LDA predicts that Sr4CrFeO6 (C2/m, no. 12) (ε_[001] = +1.6%, uniaxial) has a calculated energy gap of 0.00 eV.
HSE06 gives ordered Hf2TiSi0.5Ge1.5 (Amm2, no. 38) (ε_[100] = -2.4%, uniaxial) a calculated energy gap of 0.00 eV.
PBEsol predicts that Zr3Pt4Sb4 (I-42m, no. 121) (remark: without LO-TO splitting) has a top zone-centre optical mode of 233 cm⁻¹.
EV93 predicts that C8H8BrNS2 (P21) has a calculated energy gap of 1.59 eV.
HSE06 gives ordered Sn0.2Si0.8 (I41/amd, no. 141) (in the GeSi4 lattice) a bulk modulus B_0 of 122 GPa.
HSE06+D3(BJ) gives In2SeS (P21/m) (remark: doubtful: it includes the strain energy of another functional's geometry) an E_form of -0.63 eV atom⁻¹.
PET-MAD-S 1.6+D3(BJ) (machine-learned potential) gives stannic sulfide (Fd-3m, no. 227) (at p = 3 GPa) a volume per atom of 21.8 Å³ per atom.
MACE-MPA-0 (machine-learned potential) predicts that SrPtSn (P213, no. 198) (remark: without LO-TO splitting) has a top zone-centre optical mode of 181 cm⁻¹.
LDA gives Si5Se5S (Cm) a N(E) within ~0.4 eV of E_F of 0.323 states/eV per atom.
PET-OMAD-S (machine-learned potential) predicts that Mg3RuPd2Sn3 (P-62m, no. 189) (remark: without LO-TO splitting) has a top zone-centre optical mode of 260 cm⁻¹.
MGGAC predicts that CuAu-ordered copper indium disulfide (P-4m2, no. 115) has an average electron effective mass of 0.14 m0. Measurements on CuInS2 (I-42d) find an electron mass of 0.16 m_e.
HSEsol gives MnFeS2 (P-4m2, no. 115) (under biaxial strain of -1% in the (001) plane) (remark: not the ground state; doubtful) a maximum local spin moment of 3.841 Bohr magnetons.
LDA predicts that Cs2FeF6 (P-3m1, no. 164) (magnetic moments reversed on every other (10-10) plane) has a maximum local spin moment of 3.395 Bohr magnetons.
r²SCAN predicts that AgBiOSe (P4/nmm, no. 129) has an average electron effective mass of 0.19 m0.
LDA (VWN) gives L10 iron palladium (two-up, one-down spin sequence) a N(E) within ~0.4 eV of E_F of 1.429 states/eV per atom, a near-E_F spin polarization of -8.56 %, a maximum local spin moment of 2.747 Bohr magnetons and a total energy with respect to the ferromagnetically initialised state of 176.7 meV per Fe atom. In the lab, FePd (P4/mmm) shows an ordered moment of 3.01 μB (for Fe, extrapolated from room temperature to 0 K, by neutron diffraction).
PET-MAD-S 1.6 (machine-learned potential) predicts that AgSc3As2Te2 (P-4m2, no. 115) has a min. optical phonon freq. at Γ (imag. as negative) of 15.56 cm⁻¹.
HSE06 predicts that Sr4CdS5 (I4/mmm, no. 139) has a calculated energy gap of 2.44 eV.
WC predicts that Ru6PtPd (Fm-3m, no. 225) has a N(E) within ~0.2 eV of E_F of 1.065 states/eV per atom.
MS1 predicts that Hf2OsPdP2 (P-4m2, no. 115) has a N(E) within ~0.2 eV of E_F of 0.017 states/eV per atom.
PBEsol predicts that Ta3Cu2Al4 (C2/m) has an E_form of -0.14 eV atom⁻¹.
PBEsol predicts that BaCeCo2O6 (P4/mmm, no. 123) (at p = 6 GPa) has a volumetric change of -3.527 %.
mBEEF predicts that SrCu6As2 (P4/mmm) (remark: doubtful: it includes the strain energy of another functional's geometry) has an E_form of -0.31 eV atom⁻¹.
LDA predicts that BaCdO2 (P4/mmm, no. 123) has a Debye temperature (elastic) of 320.0 K.
SevenNet-0 (machine-learned potential) gives Co4Pd5 (I4/mmm, no. 139) (remark: without LO-TO splitting) a top zone-centre optical mode of 222 cm⁻¹.
PBEsol gives Cu2Ge3 (P63/mmc, no. 194) (in the Au2Ge3 lattice) a N(E) within ~0.2 eV of E_F of 0.506 states/eV per atom.
MACE-MPA-0 (machine-learned potential) gives InGa4P3Sb2 (Imm2) a min. optical phonon freq. at Γ (imag. as negative) of 44.87 cm⁻¹.
PET-OMat-S (machine-learned potential) predicts that MnFe5PtCo (Amm2, no. 38) (at p = 5 GPa) has a volume per atom of 11.5 Å³ per atom.
WC gives Sc2PdZn (Fm-3m, no. 225) a volume per atom of 17.8 Å³ per atom.
PET-MAD-S 1.6 (machine-learned potential) gives YLuAl2O6 (P-3m1, no. 164) (uniaxial strain ∥ [1-100]: +2%, transverse dimensions constant) a total energy per atom referenced to zero strain of 3.796 meV atom⁻¹ and a stress along the uniaxial loading direction (positive for tension) of 5.205 GPa.
r²SCAN gives La2PdNiBi2 (P-6m2, no. 187) a N(E) within ~0.2 eV of E_F of 0.498 states/eV per atom.
HSE06+D3 gives AsN2F5 (Immm, no. 71) (remark: doubtful: two programs disagree under rev-vdW-DF2) a volume per atom of 16.1 Å³ per atom.
r²SCAN+D3(BJ) gives C6H4ClNO2 (P-1, no. 2) (at p = 3 GPa) (remark: doubtful: the cell isn't fully relaxed) a calculated energy gap of 3.40 eV.